Ba5Sn3 (I4/mcm): theory against experiment

Volume. Calculations give 44.15 Å³/atom with r2SCAN meta-GGA. In the lab it is 42.66 Å³/atom (diffraction).